Simulation summary

BaP4 (P2_1/c); SCAN0; theoretical VBM–CBM gap: 1.36 eV
CaAl2S4 (Cccm); r2SCAN+D3(BJ)-ATM; mean atomic volume: 21.6 Å³/atom
Ni4W (I4/m); DFT-PBEsol; ΔEf: -0.13 eV atom⁻¹
AtCl3 (Cmc21); PET-MAD-S 1.6+D3(BJ) (machine-learned potential) (remark: doubtful: it relaxed to a cell whose proportions differ from the given one's by over 8%); wavenumber of the lowest-lying optical phonon at the Brillouin zone centre (negative if imaginary): 36.51 cm-1
YPt2Ge2 (I4/mmm); DFT-HSE06; theoretical VBM–CBM gap: 0.00 eV
A15 Nb3Si (Pm-3n); PET-MAD-S 1.6 (machine-learned potential); mean atomic volume: 16.7 Å³/atom [experimental value: Nb3Si (Pm-3m): volume 18.79 Å³/atom (diffraction)]
Rb2HgF5 (P4/mmm), on the lattice of Cs2HgF5; DFT-PBEsol; electronic density of states near the Fermi level (within about 0.2 eV): 0.775 states/eV per atom
Au2CdGeSe2S2 (P1); DFT-PBEsol (remark: without LO-TO splitting); highest optical phonon frequency at Γ: 393 cm-1
Li2CdSiSeTe3 (Cm); r2SCAN+rVV10+SOC; theoretical VBM–CBM gap: 1.47 eV
MgAu2F8 (C2/m), -4.5% biaxial strain in the (001) plane; r2SCAN+D3(BJ); length of lattice vector a: 8.466 Å; lattice parameter b: 6.158 Å; unit-cell parameter c: 5.540 Å; ρ: 6.742 g/cm³; mean nearest-neighbour (NN) spacing: 1.915 Å; shortest Au–neighbor distance in the first coordination shell: 1.903 Å
RbCO3 (R-3c), -3.6% biaxial strain in the (11-20) plane; DFT-r2SCAN; mean atomic volume: 19.4 Å³/atom [experimental value: unstrained RbCO3 (P21/c): volume 15.37 Å³/atom (diffraction)]
CuAgB2S2Se2 (C2), -1.6% biaxial strain in the (010) plane; DFT-PBEsol; mean atomic volume: 15.9 Å³/atom
CaMg2S3 (P-3m1); optB88-vdW; mean atomic volume: 19.7 Å³/atom
TaPt3 (Fmmm); DFT-r2SCAN; mean atomic volume: 15.6 Å³/atom [experimental value: TaPt3 (Pmmn): volume 15.39 Å³/atom (diffraction)]
Mg2In2S2Se3 (P-3m1); r2SCAN+D3(BJ) (remark: without LO-TO splitting); highest optical phonon frequency at Γ: 402 cm-1
Tl2HSeBr (P2_1/m), -1.2% biaxial strain in the (001) plane; DFT-r2SCAN; E_strain: 0.505 meV per atom; mean biaxial stress (tension positive): -0.247 GPa
Mg2Sb3As (C2); OFR2; theoretical VBM–CBM gap: 0.91 eV
BeZn2SeTeS (Cm); DFT-HSE06; theoretical minimum direct band gap: 2.393 eV
LaYOs2Ge2Si4 (Amm2); GAM; theoretical VBM–CBM gap: 0.00 eV
YAgTe2 (C2/m); DFT-r2SCAN; ΔEf: -1.09 eV atom⁻¹
Ag2ZnPbS2Te2 (Fmm2); vdW-DF-cx (remark: doubtful: it includes the strain energy of another functional's geometry); ΔEf: -0.18 eV atom⁻¹
ordered HgS0.5Se0.5 (Pmn2_1); DFT-PBEsol; mean atomic volume: 27.0 Å³/atom
ordered Ga0.25Al0.75N (C2/m); DFT-r2SCAN; theoretical VBM–CBM gap: 3.93 eV [experimental value: Ga0.25Al0.75N (alloy, wurtzite, P63mc): band gap 5.25 eV (film, 300 K, deep-UV photoluminescence)]
Sr3PbO4 (Amm2); r2SCAN+rVV10; mean atomic volume: 17.2 Å³/atom